Simulation summary

## Zn3Al2Se6 (space group R3)
PBEsol results
directional harmonic mean hole mass ⟨1/m_h*⟩⁻¹: 0.803 m_e

## CaB2O4 (calcium metaborate) (space group Cccm)
LDA results
remark: doubtful
directional harmonic mean hole mass ⟨1/m_h*⟩⁻¹: 1.318 m_e

## C8H6N2O2Se4 (space group P-1)
rVV10 results
directional harmonic mean hole mass ⟨1/m_h*⟩⁻¹: 0.396 m_e
G_H: 5.81 GPa
aggregate Young's modulus Y (VRH): 15.46 GPa
Poisson's ratio ν_H in the Hill approximation: 0.329

## Li2SiSeO6 (space group R3), same cell size and shape as Li2SiTeO6
mBEEF results
directional harmonic mean hole mass ⟨1/m_h*⟩⁻¹: 3.087 m_e

## C16H11IS (space group P1)
r²SCAN+D4 results
remark: doubtful
directional harmonic mean hole mass ⟨1/m_h*⟩⁻¹: 6.097 m_e

## BiSO (space group I4/mmm)
HLE17 results
directional harmonic mean hole mass ⟨1/m_h*⟩⁻¹: 0.449 m_e

## NaIn2Br3 (space group Immm)
PBEsol results
directional harmonic mean hole mass ⟨1/m_h*⟩⁻¹: 0.514 m_e

## perovskite potassium tantalate, (110) plane strained biaxially by -2%
HSE06 results
remark: doubtful
directional harmonic mean hole mass ⟨1/m_h*⟩⁻¹: 1.396 m_e

## ordered In0.75Al0.25P0.5Sb0.5 (space group P-4m2)
r2SCAN results
directional harmonic mean hole mass ⟨1/m_h*⟩⁻¹: 0.124 m_e

## BaIn2O4 (space group R-3m), same cell size and shape as BaBi2O4
rev-vdW-DF2 results
remark: doubtful
directional harmonic mean hole mass ⟨1/m_h*⟩⁻¹: 2.991 m_e

## Sc2CuAgO4 (space group P-6m2)
r2SCAN results
remark: doubtful
directional harmonic mean hole mass ⟨1/m_h*⟩⁻¹: 5.330 m_e

## SiCl2F3I (space group Cmce), at 0.5 GPa
r²SCAN+D4+SOC results
directional harmonic mean hole mass ⟨1/m_h*⟩⁻¹: 1.325 m_e

## GdNbO4 (gadolinium niobate) (space group C2/c), -2% [010] uniaxial strain
PBEsol results
directional harmonic mean hole mass ⟨1/m_h*⟩⁻¹: 1.639 m_e
maximum atom-resolved spin moment: 6.874 Bohr magnetons
energy difference ΔE with respect to the unstrained lattice: 2.898 meV/atom
uniaxial stress (tension positive): -3.779 GPa

## KPbBr3 (potassium lead tribromide) (space group Pnma)
SCAN results
directional harmonic mean hole mass ⟨1/m_h*⟩⁻¹: 1.849 m_e

## Mg2MnCdSeTe3 (space group Pm)
HSE06 results
remark: not the ground state
directional harmonic mean hole mass ⟨1/m_h*⟩⁻¹: 0.451 m_e
maximum atom-resolved spin moment: 4.514 Bohr magnetons

## α-SnSe (space group Pnma), +1.2% shear strain between [100] and [010]
LDA (VWN) results
directional harmonic mean hole mass ⟨1/m_h*⟩⁻¹: 0.300 m_e
measured: unstrained SnSe (orthorhombic Pnma (layered, black-phosphorus-like)): hole mass 0.2 m_e (Shubnikov-de Haas oscillations)

## TlRbLa2O4 (space group P-6m2)
r2SCAN results
remark: doubtful
directional harmonic mean hole mass ⟨1/m_h*⟩⁻¹: 1.949 m_e

## C10H4Br2N4S4 (space group P2_1/c)
LDA results
directional harmonic mean hole mass ⟨1/m_h*⟩⁻¹: 1.080 m_e

## Pb2Sn2MgTe5 (space group R3m)
r2SCAN results
directional harmonic mean hole mass ⟨1/m_h*⟩⁻¹: 0.106 m_e

## C6Al2Cl10N2S4 (space group P-1), at 0.5 GPa
LDA results
directional harmonic mean hole mass ⟨1/m_h*⟩⁻¹: 2.635 m_e

## KSbI4 (space group C2/m)
rev-vdW-DF2 results
remark: doubtful
directional harmonic mean hole mass ⟨1/m_h*⟩⁻¹: 0.603 m_e

## C5BCl2MnO5 (space group Fdd2), at 3 GPa
optB88-vdW results
remark: doubtful
directional harmonic mean hole mass ⟨1/m_h*⟩⁻¹: 6.155 m_e

## ordered Cd0.2Mg0.8S0.6Te0.4 (space group Imm2)
HLE17 results
directional harmonic mean hole mass ⟨1/m_h*⟩⁻¹: 0.724 m_e

## C4H3N3 (space group Pc), uniaxially strained by +4.5% along [001], zero transverse strain
r²SCAN+D3(BJ)-ATM results
directional harmonic mean hole mass ⟨1/m_h*⟩⁻¹: 5.684 m_e
energy difference ΔE with respect to the unstrained lattice: 3.165 meV/atom
uniaxial stress (tension positive): 1.898 GPa